{"compound": "HfTi7Si7Ge", "space_group": "Pm", "system": "+3% biaxial strain in the (001) plane", "method": "PBE", "density of states within about 0.4 eV of the Fermi level [states/eV per atom]": 0.447}
{"compound": "L12 PdCu3", "space_group": "Pm-3m", "method": "PBE", "formation energy [eV/atom]": -0.10}
{"compound": "TiWO5", "space_group": "Pmc21", "method": "PET-OMat-S (machine-learned potential)", "bulk modulus [GPa]": 20}
{"compound": "GeSe", "system": "two-dimensional (2D) nanosheet, +3% uniaxial strain along a shortest lattice vector, other dimensions held", "method": "PBEsol", "ionization potential [eV]": 4.61}
{"compound": "Li4CoZnIn2", "space_group": "R3m", "system": "+1.6% biaxial strain in the (10-10) plane, other dimensions held", "method": "CHGNet 0.3.0 (machine-learned potential)", "energy relative to the unstrained cell [meV/atom]": 2.679, "mean in-plane stress, positive in tension [GPa]": 1.593}
{"compound": "Ba2LaTaO6", "space_group": "C2/m", "method": "PBE", "volume [Å³/atom]": 16.6}
{"compound": "zincblende Si0.5Ge0.5", "space_group": "F-43m", "method": "HSE06", "calculated smallest direct gap [eV]": 2.798}
{"compound": "MnSi", "space_group": "P2_13", "system": "on the lattice of MnGe", "method": "PBEsol", "magnetic moment [μB/atom]": 0.52, "experimental value": "unstrained MnSi (P213): saturation moment per atom 0.2 μB (below Curie temperature)"}
{"compound": "ScCo6InN2", "space_group": "P4/mmm", "system": "-3% biaxial strain in the (001) plane", "method": "PBEsol", "magnetic moment [μB/atom]": 0.45}
{"compound": "half-Heusler TiNiSb", "method": "LDA", "volume [Å³/atom]": 16.3, "experimental value": "volume 16.92 Å³/atom (diffraction)"}
{"compound": "Cu15Al4", "space_group": "P4/mmm", "system": "-3% biaxial strain in the (001) plane", "method": "PBE", "density of states within about 0.4 eV of the Fermi level [states/eV per atom]": 0.304, "mean in-plane stress, positive in tension [GPa]": -5.023}
{"compound": "Sr3Fe2O5Br2", "space_group": "I4/mmm", "method": "MACE-MPA-0 (machine-learned potential)", "volume [Å³/atom]": 17.6, "experimental value": "volume 16.56 Å³/atom (diffraction)"}
{"compound": "W2Mo2Ge3Si5", "space_group": "Pm", "system": "+1% uniaxial strain along [010]", "method": "PBEsol", "longest distance from W to its first shell of neighbours [Å]": 2.709, "mean transverse strain [%]": -0.142}
{"compound": "CsPbSnF5", "space_group": "Fmmm", "method": "LDA", "hole mass (harmonic mean over directions) [m_e]": 1.323}
{"compound": "YGaO3", "space_group": "R32", "system": "R32 order with 71% unlike pairs", "method": "PBE0", "calculated band gap [eV]": 5.68}
{"compound": "ordered WS1.25Se0.75", "space_group": "Cm", "system": "Cm order with 25% unlike pairs", "method": "PET-MAD-S 1.6+D3(BJ) (machine-learned potential)", "volume [Å³/atom]": 19.0}
{"compound": "TiCo2NiSi2", "space_group": "Pmc21", "method": "PBEsol", "density of states within about 0.4 eV of the Fermi level [states/eV per atom]": 0.682}
{"compound": "Be3CaO4", "space_group": "I-42m", "method": "PET-OMat-S (machine-learned potential)", "remark": "without LO-TO splitting", "highest zone-center phonon [cm-1]": 707}
{"compound": "CoNi2Cu3Sn2", "space_group": "Pm", "system": "+1.5% uniaxial strain along [100]", "method": "r²SCAN", "volume [Å³/atom]": 13.2}
{"compound": "ZnGeN2", "space_group": "R3m", "system": "at 3 GPa", "method": "PBEsol", "remark": "without LO-TO splitting", "highest zone-center phonon [cm-1]": 794, "experimental value": "ZnGeN2 (Pna21) at ambient pressure: highest zone-centre phonon 785.9 cm⁻¹ (single crystal, polarized micro-Raman)"}
{"compound": "MoGeC2", "space_group": "P3m1", "method": "PET-OMAD-S (machine-learned potential)", "volume [Å³/atom]": 12.3}
{"compound": "LiNi2Si", "space_group": "P6_3/mmc", "method": "PBEsol", "volume [Å³/atom]": 11.9}
{"compound": "cubic GeTe", "space_group": "Fm-3m", "method": "PBEsol", "calculated band gap [eV]": 0.19, "experimental value": "GeTe (amorphous): optical gap 0.7 eV (amorphous)"}
{"compound": "Ca2PdO3", "space_group": "Immm", "method": "PBE", "volume [Å³/atom]": 13.5}
{"compound": "TlAuS2", "space_group": "P6_3/mmc", "method": "PBEsol", "density [g/cm³]": 9.406, "mean distance to the nearest neighbour [Å]": 2.655, "lattice constant a [Å]": 3.810, "lattice constant c [Å]": 13.07, "mean distance from the Au site to its 6 nearest neighbours [Å]": 2.557}
{"compound": "Bi", "space_group": "P4/nmm", "system": "at 1.5 GPa", "method": "SCAN", "remark": "doubtful", "volume [Å³/atom]": 33.1, "experimental value": "Bi (R-3m) at ambient pressure: volume 34.99 Å³/atom (4 K, diffraction)"}
{"compound": "InGaO3", "space_group": "R-3", "system": "+2% biaxial strain in the (0001) plane", "method": "PBE+D3(BJ)", "calculated smallest direct gap [eV]": 1.412, "experimental value": "unstrained InGaO3 (β-Ga2O3 type, C2/m): band gap 3.3 eV (approximate)"}
{"compound": "VReS4", "space_group": "P-3m1", "method": "LDA", "calculated band gap [eV]": 0.00}
{"compound": "2H-SiC", "space_group": "P6_3mc", "method": "SevenNet-l3i5 (machine-learned potential)", "bulk modulus [GPa]": 216, "experimental value": "SiC (β, F-43m): bulk modulus 220 GPa"}
{"compound": "CsCl-type TiRu", "system": "+3% uniaxial strain along [001], other dimensions held", "method": "PBE", "remark": "without LO-TO splitting", "highest zone-center phonon [cm-1]": 205}
{"compound": "Cu2ZnHfS4", "space_group": "I-4", "system": "+2% uniaxial strain along [110]", "method": "PBEsol", "remark": "doubtful", "hole mass (harmonic mean over directions) [m_e]": 0.745}
{"compound": "ZrNbN2", "space_group": "P-6m2", "system": "-1.5% biaxial strain in the (0001) plane", "method": "PBE", "density of states within about 0.2 eV of the Fermi level [states/eV per atom]": 0.349, "mean Fermi velocity [10⁵ m/s]": 4.346, "energy relative to the unstrained cell [meV/atom]": 9.896, "mean in-plane stress, positive in tension [GPa]": -9.651}